compound	symmetry	system	method	average volume per atom [Å³/atom]	measured
TiMoS2Se2	P3m1, trigonal	-	r²SCAN+D3(BJ)	19.8	-
HfTa2Fe3	P4/mmm, tetragonal	-	GGA-PBEsol	14.2	-
ZrCu3S4	P-43m, cubic	-1.5% biaxial strain in the (001) plane	PET-MAD-S 1.6 (machine-learned potential)	20.8	-
HfO	P-62m	-	LDA	11.8	-
silver gallium sulfide	Amm2, orthorhombic	-	SevenNet-l3i5 (machine-learned potential)	22.7	AgGaS2 (I-42d): volume 21.30 Å³/atom (diffraction)
HfZr3STe7	P3m1, trigonal	at 1.5 GPa	rev-vdW-DF2	27.6	-
La3Y2LuO9	P3m1, trigonal	-	CHGNet 0.3.0 (machine-learned potential)	15.1	-
AuAg8	I4/mmm, tetragonal	+1.5% biaxial strain in the (001) plane	GFN1-xTB (tight binding)	19.1	-
HfPtS4	P-3m1, trigonal	-	rev-vdW-DF2	20.4	-
C12H24N2S2	P-1	at 4.5 GPa	r²SCAN+rVV10	7.1	-
LuFeSi	Pnma	-	r²SCAN	15.5	-
AgTlO2	R-3m, rhombohedral	-	SevenNet-l3i5 (machine-learned potential)	17.1	-
Ga2Si2S7	C2/m, monoclinic	-	GGA-PBEsol	21.2	-
Ga3AlN3P	R3m, rhombohedral	-1% biaxial strain in the (0001) plane	SevenNet-l3i5+D3(BJ) (machine-learned potential)	12.7	-
Ga4Se3S	P63mc, hexagonal	-1.2% uniaxial strain along [1-100]	rev-vdW-DF2	24.0	-
HfTaNb4B8	C2/m, monoclinic	+1.5% biaxial strain in the (001) plane	GGA-PBEsol	10.7	-